compound & space group & system & measured & theory & computed minimum direct band gap [eV] \\
\hline
beta-BeO & - & -1% biaxial strain in the (001) plane & unstrained BeO (wurtzite, P63mc): band gap 10.6 eV & HSE06@PBE & 9.213 \\
ordered Ba$_{0.5}$Sr$_{0.5}$H$_{2}$ & P4/mmm & - & - & DFT-LDA & 0.566 \\